Computed values

When ZrCrN₂ (space group P4/mmm) is calculated with PET-OMat-S (machine-learned potential), the G_VRH is 125.8 GPa, the E_VRH is 312.4 GPa, the elastic modulus C11 is 370.2 GPa, the elastic modulus C12 is 124.1 GPa, the elastic modulus C13 is 101.5 GPa and the elastic modulus C33 is 421.2 GPa.
When simple cubic antimony is calculated with PET-MAD-S 1.6 (machine-learned potential), the G_VRH is 25.93 GPa, the E_VRH is 66.85 GPa, the elastic modulus C11 is 128.4 GPa, the elastic modulus C12 is 15.02 GPa and the elastic modulus C44 is 14.42 GPa. Experimentally, Sb (A7, R-3m) has a shear modulus of 20.7 GPa. Experimentally, Sb (rhombohedral, R-3m) has a Young's modulus of 78 GPa.
We ran PET-OMat-S (machine-learned potential) on Hf₂SnGeO₈ (space group P2) and found that its G_VRH is 51.94 GPa, its E_VRH is 141.0 GPa, its Poisson's ratio ν_H in the Hill approximation is 0.357, its longitudinal wave speed c_L in a polycrystal is 5.775 km/s, its polycrystalline shear wave velocity is 2.720 km/s and its Debye characteristic temperature from elastic data is 384.4 K.
When MgReS₄ (space group P2/m) is calculated with PET-OMat-S (machine-learned potential), the G_VRH is 42.97 GPa and the E_VRH is 110.8 GPa.
When Li2AgBi (space group Fm-3m) (on the lattice of Li2AgSn) is calculated with PET-OMAD-S (machine-learned potential), the G_VRH is 16.39 GPa, the E_VRH is 45.18 GPa, the elastic modulus C11 is 65.07 GPa, the elastic modulus C12 is 60.38 GPa, the elastic modulus C44 is 44.02 GPa and the Poisson's ratio ν_H in the Hill approximation is 0.378.
When Ca₄ZrO₆ (space group R3̄c) is calculated with SevenNet-l3i5 (machine-learned potential), the G_VRH is 38.67 GPa, the E_VRH is 100.8 GPa, the elastic modulus C11 is 118.2 GPa, the elastic modulus C12 is 68.34 GPa, the elastic modulus C13 is 44.26 GPa and the elastic modulus C33 is 238.5 GPa.
When SrNbO₂S (space group P4/mmm) is calculated with MACE-MPA-0 (machine-learned potential), the G_VRH is 52.00 GPa, the E_VRH is 136.3 GPa, the elastic modulus C11 is 280.3 GPa, the elastic modulus C12 is 103.8 GPa, the elastic modulus C13 is 47.10 GPa and the elastic modulus C33 is 172.9 GPa.
We ran PET-OMat-S (machine-learned potential) on Sc2InAlN4 (space group P3m1) and found that its G_VRH is 53.97 GPa, its E_VRH is 143.5 GPa, its elastic modulus C11 is 227.1 GPa, its elastic modulus C12 is 111.5 GPa, its elastic modulus C13 is 107.6 GPa and its elastic modulus C33 is 170.5 GPa.
We ran PET-OMAD-S (machine-learned potential) on Sb₂Se (space group I4₁/amd) and found that its G_VRH is 23.43 GPa, its E_VRH is 61.51 GPa, its elastic modulus C11 is 68.60 GPa, its elastic modulus C12 is 38.37 GPa, its elastic modulus C13 is 47.08 GPa and its elastic modulus C33 is 107.7 GPa.
When In₃AlN₃Sb (space group Pm) is calculated with PET-OMat-S (machine-learned potential), the G_VRH is 35.38 GPa, the E_VRH is 92.18 GPa, the Poisson's ratio ν_H in the Hill approximation is 0.303, the longitudinal wave speed c_L in a polycrystal is 4.480 km/s, the polycrystalline shear wave velocity is 2.383 km/s and the Debye characteristic temperature from elastic data is 303.4 K.
When SiO2 (space group Pna21) is calculated with non-SCC DFTB (tight binding), the G_VRH is 33.75 GPa, the E_VRH is 66.66 GPa, the Poisson's ratio ν_H in the Hill approximation is -0.013, the longitudinal wave speed c_L in a polycrystal is 5.286 km/s, the polycrystalline shear wave velocity is 3.761 km/s and the Debye characteristic temperature from elastic data is 504.0 K. Experiment gives SiO2 (amorphous) a Young's modulus of 70 GPa (bulk), a Poisson's ratio of 0.17 (glass) and a transverse speed of sound of 3764 m/s (293 K, fused silica). Experiment gives SiO2 (amorphous, glass) a shear modulus of 31 GPa. Experiment gives SiO2 (hexagonal) a Debye temperature of 602 K (from elastic constants). Experiment gives SiO2 (quartz, P3121) a longitudinal speed of sound of 5900 m/s.
We ran GFN1-xTB (tight binding) on gallium arsenide (GaAs) (space group Pa3̄) (on the lattice of InAs) and found that its G_VRH is 25.10 GPa, its E_VRH is 61.21 GPa, its elastic modulus C11 is 73.02 GPa, its elastic modulus C12 is 17.95 GPa, its elastic modulus C44 is 23.60 GPa and its Poisson's ratio ν_H in the Hill approximation is 0.219. When unstrained GaAs (F-43m) is measured, the shear modulus is 46.6 GPa, the Young's modulus is 116 GPa and the Poisson's ratio is 0.244 (isotropic average of measured elastic constants).